DFT results

r2SCAN+SOC run on Sr4ZrPb3O12 in No. 2, under biaxial strain of +1.6% in the (010) plane finished: volume per atom = 15 Å3/atom
rev-vdW-DF2 run on SiP in R-3m finished: volume per atom = 20 Å3/atom [experiment: SiP (Cmc21): volume = 20.64 Å³/atom (293 K, diffraction)]
DFT-r2SCAN run on cubic antiperovskite Mg3NSb, 10 GPa finished: volume per atom = 15 Å3/atom
TM run on LaCuO2 in P63/mmc, +1% biaxial strain in the (0001) plane finished: volume per atom = 18 Å3/atom [experiment: unstrained LaCuO2 (R-3m): volume = 18.10 Å³/atom (diffraction)]
MACE-MPA-0 (machine-learned potential) run on ordered Cd0.75Zn0.25S in No. 121 finished: volume per atom = 25 Å3/atom
DFT-PBEsol run on Pt7Ni in No. 225, under biaxial strain of +2% in the (001) plane finished: volume per atom = 15 Å3/atom
DFT (LDA) run on TiTaSb in I4/mmm finished: volume per atom = 19 Å3/atom
PBEsol+D3(BJ) run on ordered Mg0.5Zn0.5SiAs2 in No. 7 finished: volume per atom = 22 Å3/atom
r2SCAN+D3(BJ) run on LiBeAs in P4/nmm, +3% biaxial strain in the (100) plane finished: volume per atom = 15 Å3/atom [experiment: unstrained LiBeAs (P4/nmm): volume = 14.57 Å³/atom (diffraction)]
DFT-HSE06 run on Hf6CNO in No. 149, uniaxial [1-100] strain of -1.5% finished: volume per atom = 15 Å3/atom
SevenNet-l3i5 (machine-learned potential) run on PdAu4Sn in No. 12, under biaxial strain of +2.25% in the (010) plane finished: volume per atom = 19 Å3/atom
AM05 run on Ni2VSi3 in No. 115 finished: volume per atom = 13 Å3/atom
DFT-HSE06 run on L10 NiFe, uniaxial [100] strain of +3% finished: volume per atom = 12 Å3/atom [experiment: unstrained NiFe (P4/mmm): volume = 11.49 Å³/atom (diffraction)]
DFT (LDA) run on RbHS in No. 11, under biaxial strain of +0.75% in the (010) plane finished: volume per atom = 24 Å3/atom
DFT-PBEsol run on MgSc2Ir in No. 123 finished: volume per atom = 20 Å3/atom
r2SCAN+D3(BJ) run on LaSbS2F2 in No. 31 finished: volume per atom = 19 Å3/atom
DFT-PBEsol run on CaO2 in No. 71, 2.5 GPa finished: volume per atom = 12 Å3/atom
DFT-r2SCAN run on Hf3ZrSe8 in P2/m finished: volume per atom = 25 Å3/atom
DFT (LDA) run on NiCo2Pt in No. 123 finished: volume per atom = 11 Å3/atom
DFT-r2SCAN run on Sc9Hf2Zr in Immm finished: volume per atom = 24 Å3/atom
DFT-PBEsol run on LuY2N3 in No. 44 finished: volume per atom = 17 Å3/atom
PET-OMat-S (machine-learned potential) run on MgCu4In in No. 216 finished: volume per atom = 15 Å3/atom
DFT-PBEsol run on GaNbO4 in No. 18 finished: volume per atom = 11 Å3/atom [experiment: GaNbO4 (C2): volume = 12.59 Å³/atom (diffraction)]
PET-OMAD-S+D3(BJ) (machine-learned potential) run on ordered AlP0.5As0.25Sb0.25 in No. 25, 1 GPa finished: volume per atom = 22 Å3/atom
DFT-r2SCAN run on Ru5Ni in No. 187, 20 GPa finished: volume per atom = 12 Å3/atom
DFT-HSE06 run on V5Ni in P2/m, +1% biaxial strain in the (001) plane finished: volume per atom = 13 Å3/atom
DFT-PBEsol run on Ti6ZnTe2 in No. 189 finished: volume per atom = 17 Å3/atom
PET-OMAD-S (machine-learned potential) run on ordered In0.25Ga0.75P0.5As0.5 in No. 156 finished: volume per atom = 23 Å3/atom
DFT-r2SCAN run on BaMgAsBr in No. 129, under biaxial strain of -1% in the (110) plane finished: volume per atom = 29 Å3/atom
PET-OMAD-S (machine-learned potential) run on ScAgS2 in R-3m finished: volume per atom = 22 Å3/atom
SevenNet-l3i5 (machine-learned potential) run on NaScAs2O7 in No. 5 finished: volume per atom = 14 Å3/atom
TPSS run on BaY3Pd in No. 221 finished: volume per atom = 35 Å3/atom